Simulation summary

crystal & space group & case & method & remark & result & experimental value \\
\hline
tetragonal NbO6Sr2Ti & P4/mmm, tetragonal & (100) in-plane biaxial strain of +2.4% & LAK & - & density of states within about 0.2 eV of the Fermi level 0.235 states/eV per atom & - \\
CdZnC4N4S4 & I-4 & +1.2% uniaxial strain along [001] & DFT (PBEsol) & - & hole mass (harmonic mean over directions) 4.211 m_e; energy relative to the unstrained cell -0.063 meV/atom; uniaxial stress, positive in tension 0.022 GPa & - \\
trigonal As2Ga2InSb & P3m1, trigonal & - & optB86b-vdW & doubtful & density of states within about 0.2 eV of the Fermi level 0.029 states/eV per atom & - \\
hexagonal AlO4RbSi & P6_3, hexagonal & uniaxial strain ∥ [11-20]: +3% & DFT (PBE) & - & lattice constant c 8.860 Å; density 3.035 g/cm³; mean distance to the nearest neighbour 1.864 Å; shortest distance from O to its first shell of neighbours 1.635 Å; longest distance from O to its first shell of neighbours 1.768 Å; mean transverse strain -0.507 % & unstrained AlO4RbSi (Pna21): density = 3.14 g/cm³ \\
tetragonal InN5Sc4 & I4/mmm, tetragonal & (001) in-plane biaxial strain of -0.75% & DFT (PBE) & doubtful: the gap is so narrow that the bands may be inverted & electron effective mass 0.23 electron masses & - \\
tetragonal Hf3O8Zr & P-42m, tetragonal & uniaxial strain ∥ [001]: +2% & DFT (PBE) & - & volume 11.4 Å³ per atom & - \\
trigonal Pb4SiSn & P3m1, trigonal & - & DFT (PBEsol) & - & density of states within about 0.4 eV of the Fermi level 0.283 states/eV per atom & - \\
rhombohedral CoNi & R-3m, rhombohedral & - & WC & - & magnetic moment 1.16 μB per atom & Co0.5Ni0.5 (alloy, fcc, Fm-3m): saturation moment per atom = 1.173 μB (298 K) \\
open-framework silicon (Si24) & - & - & SCC-DFTB (tight binding) & - & lowest optical phonon at the zone centre (negative if imaginary) 62.30 cm⁻¹ & - \\
trigonal CGe2HfSi2 & P3m1, trigonal & - & DFT (PBEsol) & - & formation energy 0.03 eV per atom & - \\
ScPb2TaO6 & Amm2 & - & SevenNet-l3i5 (machine-learned potential) & - & volume 14.2 Å³ per atom & - \\
trigonal CdSSeZn & P3m1, trigonal & (0001) in-plane biaxial strain of -1% & CHGNet 0.3.0 (machine-learned potential) & - & energy relative to the unstrained cell 1.331 meV/atom; mean in-plane stress, positive in tension -0.757 GPa & - \\
Zr2GeSiO8 & Cmmm & - & optB88-vdW & - & theoretical band gap 1.12 eV & - \\
cubic barium zirconate & - & - & DFT (r2SCAN) & - & lowest optical phonon at the zone centre (negative if imaginary) 104.5 cm⁻¹; mean electronic relative permittivity 4.482; long-wavelength refractive index (mean over directions) 2.117; birefringence (extraordinary less ordinary index) 0.000 & electronic permittivity = 4 \\
wurtzite indium antimonide & P6_3mc, hexagonal & uniaxial strain ∥ [1-100]: +0.8% & DFT (PBE) & - & lattice constant a 4.705 Å; lattice constant c 7.691 Å; density 5.359 g/cm³; mean distance to the nearest neighbour 2.873 Å; shortest distance from Sb to its first shell of neighbours 2.873 Å; longest distance from Sb to its first shell of neighbours 2.882 Å & InSb (P63mc): a = 4.571, c = 7.522 Å (nanostructure, X-ray diffraction); unstrained InSb (F-43m): density = 5.78 g/cm³ (300 K) \\
CuAu-ordered GaInSb2 & - & - & PET-OMAD-S (machine-learned potential) & - & elastic constant C44 29.56 GPa; Poisson's ratio (Hill average) 0.274; Vickers hardness (empirical estimate) 3.401 GPa; longitudinal speed of sound in a polycrystal 3.583 km/s; transverse speed of sound in a polycrystal 1.998 km/s; elastic Debye temperature 209.7 K & - \\